DFT results

hexagonal cadmium(II) selenide, uniaxial [0001] strain of -1.5% / GGA-PBEsol / V/N: 27.9 A^3/atom [experiment: unstrained CdSe (P63mc): volume = 28.05 Å³/atom (diffraction)]
Al6P4SbAs (space group Cm) / PBEsol+D3(BJ) (remark: doubtful) / electron effective mass m*: 0.31 m₀
zincblende zinc telluride / GGA-PBEsol (remark: doubtful) / direction-averaged optical dielectric constant: 9.059 / n_∞ (orientational average): 3.010 [experiment: electronic permittivity = 7.28 (300 K), refractive index = 2.99 (cubic, at 633 nm)]
Zr4VCr2N7 (space group C2/m) / MACE-MPA-0 (machine-learned potential) / bulk modulus B: 212 GPa